We ran r2SCAN on the sodium lanthanum titanium oxide NaLaTi2O6 (R32) and found that its high-frequency dielectric constant is 5.87, its frequency of the lowest-lying optical mode is -86 1/cm and its highest zone-centre phonon wavenumber with the longitudinal-optical (LO) correction is 831 1/cm. When ScRe2 (P63/mmc) is calculated with r2SCAN, the cell volume per atom is 17.1 Å³ per atom. As measured, it has a volume of 17.23 Å³/atom (diffraction). We ran r2SCAN+rVV10 on the cesium holmium sulfide CsHoS2 (P6_3/mmc) (remark: 4f levels left out) and found that its theoretical band gap E_g is 2.51 eV. We ran DD-r2SCANH on NaScS2 (R-3m) and found that its theoretical band gap E_g is 3.21 eV.